When rhombohedral WSSe (space group R3m) is calculated with PBE+D3(BJ) (remark: without LO-TO splitting), the highest optical phonon frequency at Γ is 417 1/cm. Experimentally, WSSe (Janus 2H-type monolayer, P3m1) has a highest zone-centre phonon of 420 cm⁻¹ (monolayer, 298 K, Raman).

When tetragonal SrPbTi2O6 (space group P4/mmm) is calculated with DFT-PBEsol, the atomic volume is 12 Å3/atom.

When tetragonal ThRu2Ge2 (space group I4/mmm) (uniaxial [110] strain of +1.6%, laterally clamped) is calculated with DFT-PBEsol, the lowest zone-centre optic mode frequency (negative when imaginary) is 85.94 1/cm.

We ran DFT-PBE on a sheet of WZrSe4 and found that its E_vac − EF is 5.5 eV.

When tetragonal BaGa2 (space group P4/nmm) is calculated with DFT-PBEsol, the calculated band gap Eg is 0.0 eV.

When Sc2GeSiO7 (space group Cm) is calculated with DFT-HSE06, the calculated band gap Eg is 6.6 eV.

When monoclinic ordered Na0.25Rb0.75H (space group C2) is calculated with DFT-r2SCAN, the ΔEf is -0.2 eV atom⁻¹.

We ran DFT (LDA) on rhombohedral SbGaSe2Te (space group R3m) (remark: doubtful: it includes the strain energy of another functional's geometry) and found that its ΔEf is -0.2 eV atom⁻¹.

When hexagonal-diamond germanium ([11-20]–[0001] shear strain: +3.6%) is calculated with GFN1-xTB (tight binding), the lowest zone-centre optic mode frequency (negative when imaginary) is 49.05 1/cm.

When trigonal ScInAlN3 (space group P3m1) ([11-20] axis strained uniaxially by -0.75%) is calculated with DFT-PBEsol, the atomic volume is 11 Å3/atom.

We ran r2SCAN+D3(BJ) on trigonal ordered In0.75Ga0.25Te0.5Se0.5 (space group P3m1) and found that its electron effective mass is 0.13 m_0.

When hexagonal TiReSi (space group P-62m) is calculated with DFT-PBE, the unit-cell parameter a is 6.811 Å, the lattice parameter c is 3.243 Å, the density is 10.02 g/cc, the mean NN distance is 2.516 Å, the minimum first-shell coordination distance d_min of Ti is 2.633 Å and the maximum first-shell Ti–neighbour separation r_max is 2.907 Å. When it is measured, a = 6.787, c = 3.223 Å.